First-principles data

Q: What does r2SCAN give for ordered In$_{0.5}$Ga$_{2.5}$BSb$_4$ in R3m (-2% strain applied along the [11-20] axis)?
A: The atomic volume is 27 Å^3/atom.

Task: estimate the TM result for CsLiCdSe$_2$ (cesium lithium cadmium selenide) in I-4m2.
Answer: atomic volume 28 Å^3/atom

In the lab, unstrained InN (P63mc) shows a volume of 15.39 Å³/atom (diffraction).
Task: estimate the PBEsol+D3 result for rock-salt InN in Fm-3m (-3% uniaxial strain along [110]).
Answer: atomic volume 12 Å^3/atom

Q: What does HSE06 give for Ba$_2$LiAuAs$_2$ (barium lithium gold arsenide) in P-6m2?
A: The atomic volume is 27 Å^3/atom.

Task: estimate the r2SCAN result for NaSbSe$_2$ in R-3m (-0.75% equibiaxial strain in (11-20)).
Answer: atomic volume 26 Å^3/atom

Q: What does PBEsol+D3(BJ) give for ordered NaMg$_{0.5}$Cd$_{0.5}$As in P-4m2?
A: The atomic volume is 22 Å^3/atom.

Q: What does r2SCAN give for Mg$_3$Sc$_2$ intermetallic in R-3m?
A: The atomic volume is 24 Å^3/atom.

Task: estimate the PET-OMat-S (machine-learned potential) result for CuZn2Ga in P63/mmc.
Answer: atomic volume 15 Å^3/atom

Q: What does HSE06 give for Ti$_2$VW intermetallic in Fm-3m?
A: The atomic volume is 16 Å^3/atom.

Task: estimate the LDA result for ordered Zr$_{1.5}$Ti$_{1.5}$Te$_2$ in Amm2 (+2% strain applied along the [100] axis).
Answer: atomic volume 23 Å^3/atom

Task: estimate the HSE06 result for TiVMoCo intermetallic in Imm2.
Answer: atomic volume 13 Å^3/atom

Q: What does HISS give for Mg$_2$PbGePAs$_3$ in P1?
A: The atomic volume is 26 Å^3/atom.